orthorhombic CuCd (Pnma, orthorhombic) by HSE06 (remark: without LO-TO splitting) => highest zone-center phonon 171 cm-1
hexagonal Hf6PtAl2 (P-62m, hexagonal), at a pressure of 2 GPa by PET-MAD-S 1.6 (machine-learned potential) (remark: without LO-TO splitting) => highest zone-center phonon 316 cm-1
tetragonal K2ZnGeO4 (I-4, tetragonal) by PBEsol (remark: without LO-TO splitting) => highest zone-center phonon 748 cm-1 [experimental value: K2ZnGeO4 (Pca21): highest zone-centre phonon = 801.5 cm⁻¹ (powder, Raman)]
Rh3Sn (I4/mmm), -1% biaxial strain in the (100) plane by r²SCAN (remark: without LO-TO splitting) => highest zone-center phonon 226 cm-1
hexagonal cadmium(II) selenide, uniaxial strain ε = +0.75% along [11-20] by r²SCAN (remark: without LO-TO splitting) => highest zone-center phonon 184 cm-1
cubic BeCd3S4 (P-43m, cubic) by BLYP+D3(BJ) (remark: without LO-TO splitting) => highest zone-center phonon 483 cm-1
rhombohedral Mn5SSe3Te (R3m, rhombohedral), fixed Zn5SSe3Te cell by r²SCAN (remark: without LO-TO splitting) => highest zone-center phonon 349 cm-1
Cs3KTe2 (P-4m2) by r²SCAN (remark: without LO-TO splitting) => highest zone-center phonon 89 cm-1
Zr2MoAu (P4/mmm), +0.75% shear strain between [100] and [001] by r²SCAN (remark: without LO-TO splitting) => highest zone-center phonon 228 cm-1
tetragonal CsNaSe (P4/nmm, tetragonal), fixed RbNaSe cell by r²SCAN (remark: without LO-TO splitting) => highest zone-center phonon 208 cm-1
trigonal BaInP (P3m1, trigonal) by PET-OMat-S (machine-learned potential) (remark: without LO-TO splitting) => highest zone-center phonon 206 cm-1
tetragonal MoZrCrRu (P4mm, tetragonal) by MACE-MPA-0 (machine-learned potential) (remark: without LO-TO splitting) => highest zone-center phonon 197 cm-1